Computed values

1. rhombohedral selenium (R$\bar{3}$), pressurized to 8 GPa: rVV10 volume 22.2 A^3/atom; vs observed: Se (R-3) at ambient pressure: volume 27.51 Å³/atom (diffraction)
2. SnAuPd$_4$ (C2/m), +0.75% uniaxial deformation along [001]: HSEsol electronic density of states near the Fermi level (within about 0.2 eV) 0.293 states/eV per atom, strain energy E$_s$ 0.249 meV/atom, uniaxial stress σ (positive in tension) 0.658 GPa
3. Al$_8$CoSc$_2$ (P4/mmm): r2SCAN electrical resistivity at 300 K 12.2 μΩ cm
4. Ni$_4$Pt (I4/m), uniaxial strain ∥ [110]: -4.5%, transverse dimensions constant: r2SCAN lowest zone-center optical phonon frequency (negative if imaginary) 167.0 cm-1
5. Pt$_5$Mg (Cmmm): HISS calculated E$_{gap}$ 0.00 eV
6. Sc2AlN3 (C2/c): r2SCAN lowest zone-center optical phonon frequency (negative if imaginary) 20.38 cm-1
7. FrAgCu2Se2 (C2/m), +2% (010) biaxial strain, out-of-plane dimension fixed: r2SCAN+D3(BJ) total (electronic + ionic) dielectric constant 6.5
8. Al$_2$GeS (I$\bar{4}$2d), ε$_{biax}$ = -0.5% in the (110) plane: HSE06 relative change in the (110) interplanar spacing 0.293 %
9. Lu$_2$SrS$_2$H$_4$ (I4/mmm), -0.5% uniaxial deformation along [100]: LDA strain energy E$_s$ 0.186 meV/atom, uniaxial stress σ (positive in tension) -0.760 GPa
10. Ni4PdPt3 (I4/mmm): PET-OMat-S (machine-learned potential) lowest zone-center optical phonon frequency (negative if imaginary) 58.03 cm-1
11. Cu$_2$ScNaCl$_6$ (R$\bar{3}$): HSE06 calculated density 2.859 g cm⁻³, ⟨d$_{NN}$⟩ 2.347 angstrom, length of lattice vector a 6.562 angstrom, lattice parameter c 19.05 angstrom, average bond length from Cu to its 6 closest atoms 2.949 angstrom
12. LiCsS (R$\bar{3}$m): WC calculated smallest direct gap 1.394 eV
13. In$_6$AlAs$_6$Bi (R3m): PET-MAD-S 1.6 (machine-learned potential) volume 28.8 A^3/atom
14. SnIn$_2$MgN$_4$ (I$\bar{4}$2m): N12 reciprocal of the direction-averaged inverse hole effective mass 0.172 m₀
15. MgLaCu2Al (I-4m2): PBEsol volume 19.3 A^3/atom
16. Pd$_3$Sr$_2$ (Immm): HSE06 calculated E$_{gap}$ 0.00 eV